First-principles data

Formula, Space group, Case, Functional, Remark, Result, measured
AlO6Sr2Zr, Fm-3m, "Ti_Zr defect, 1 in 4", HSE06, "doubtful: the cells may be in different spin or electronic states, so their differences needn't come from the stated change", density of states N(E) averaged over approximately E_F ± 0.4 eV 0.228 states/eV per atom, -
Co15LiMn8Si8, F-43m, -, LDA, -, density of states N(E) averaged over approximately E_F ± 0.4 eV 0.498 states/eV per atom; spin polarization near the Fermi level 31.17 %; maximum site-projected spin moment 2.896 Bohr magnetons, -
Mg4IrCu, P4/mmm, -, PBEsol, -, density of states N(E) averaged over approximately E_F ± 0.4 eV 0.294 states/eV per atom, -
Mg14NiSn, Amm2, "V_Mg⁰ defect (site 2 of 7), 32-atom cell", TM, -, density of states N(E) averaged over approximately E_F ± 0.4 eV 0.410 states/eV per atom, -
HfTi2VSi8, P1, "neutral V-on-Si antisite (next to 2 Hf, 2 Si, 2 Ti and 2 V), 36-atom cell", HSE06, -, density of states N(E) averaged over approximately E_F ± 0.4 eV 0.263 states/eV per atom, -
ordered Ta0.5Nb0.5N, P321, "Ta_Nb⁰ defect (6-fold site), 36-atom cell", r²SCAN-L, -, density of states N(E) averaged over approximately E_F ± 0.4 eV 0.122 states/eV per atom, -
NTi, -, "Sc_Ti defect, 12.5% Sc", LDA (VWN), -, density of states N(E) averaged over approximately E_F ± 0.4 eV 0.412 states/eV per atom, -
Ba4CaNb3O12, Im-3m, "Zr_Nb defect, 1 in 6", r²SCAN, -, density of states N(E) averaged over approximately E_F ± 0.4 eV 0.181 states/eV per atom, -
AuBi2Ca, P4/nmm, "Bi_Au⁰ defect, 32-atom cell", r²SCAN, -, density of states N(E) averaged over approximately E_F ± 0.4 eV 0.497 states/eV per atom, -
Ruddlesden-Popper Fe2O6Sr3, I4/mmm, "Mn_Fe defect, 1 in 8", vdW-DF2, not the ground state, density of states N(E) averaged over approximately E_F ± 0.4 eV 0.480 states/eV per atom; spin polarization near the Fermi level -56.28 %; total magnetic moment per cell 32.96 Bohr magnetons; maximum site-projected spin moment 3.441 Bohr magnetons, -
Cu3Zn, C2/m, -, r²SCAN, -, density of states N(E) averaged over approximately E_F ± 0.4 eV 0.258 states/eV per atom, -
InPd2Y2, P4/mbm, -, HSE06, -, density of states N(E) averaged over approximately E_F ± 0.4 eV 0.434 states/eV per atom, -
L21 AlCo2Nb, -, -, PBEsol, -, density of states N(E) averaged over approximately E_F ± 0.4 eV 0.513 states/eV per atom; spin polarization near the Fermi level 15.60 %; maximum site-projected spin moment 1.014 Bohr magnetons, ordered moment 0.67 μB (for Co)
β-MoB2, R-3m, -, BEEF-vdW, -, density of states N(E) averaged over approximately E_F ± 0.4 eV 0.304 states/eV per atom, -
Al4Mo11Nb, I-42m, "Nb_Mo⁰ defect (site 1 of 3), 32-atom cell", HSE06, -, density of states N(E) averaged over approximately E_F ± 0.4 eV 0.295 states/eV per atom, -
MgHf3Pd4, P4/mmm, "neutral Hf-on-Pd antisite, 32-atom cell", r²SCAN+rVV10, -, density of states N(E) averaged over approximately E_F ± 0.4 eV 0.773 states/eV per atom, -